{"formula": "PdNiNb₂Hf₂", "sg": "P4mm, no. 99", "xc": "r2SCAN", "calculated band-gap energy [eV]": 0.00}
{"formula": "V₂CuO₆", "sg": "P1̄, no. 2", "case": "+1% [001] uniaxial strain", "xc": "HSEsol", "maximum local spin moment [μB]": 0.740, "expt.": "V2CuO6 (P-1): ordered moment 0.72 μB (for Cu, assuming one of two possible magnetic structures, extrapolated to 0 K, by neutron diffraction, on a powder)"}
{"formula": "Sc₅YN₆", "sg": "P3̄m1, no. 164", "xc": "HSE12s+SOC", "calculated direct gap E_g,dir [eV]": 2.000}
{"formula": "A15 SnMo₃", "xc": "r2SCAN", "calculated density [g/cm³]": 10.22, "nearest-neighbor distance averaged over all atoms [Å]": 2.622, "unit-cell edge length a [Å]": 5.094, "average Sn-site bond length (12 nearest neighbors) [Å]": 2.847, "expt.": "a = 5.09 Å (A15)"}
{"formula": "CSi₃", "sg": "Cmcm, no. 63", "xc": "PBEsol", "mean atomic volume [Å3/atom]": 14.6}
{"formula": "SnNbS₂Se₂", "sg": "P6̄m2, no. 187", "case": "pressurized to 0.5 GPa", "xc": "r²SCAN+D3(BJ)", "unit-cell edge length a [Å]": 3.518, "c [Å]": 12.22, "calculated density [g/cm³]": 5.502, "nearest-neighbor distance averaged over all atoms [Å]": 2.603, "shortest Se–neighbor distance in the first coordination shell [Å]": 2.686, "distance from selenium to the furthest atom in its first coordination sphere [Å]": 2.686}
{"formula": "Al₂Mo₅W", "sg": "P4̄m2, no. 115", "xc": "HSE06", "density of states within about 0.2 eV of the Fermi energy [states/eV per atom]": 0.379}
{"formula": "ZnCd₂Mg₃Te₆", "sg": "P3m1, no. 156", "xc": "r2SCAN", "calculated density [g/cm³]": 4.673, "nearest-neighbor distance averaged over all atoms [Å]": 2.770, "unit-cell edge length a [Å]": 4.546, "c [Å]": 22.41, "average Te-site bond length (4 nearest neighbors) [Å]": 2.790}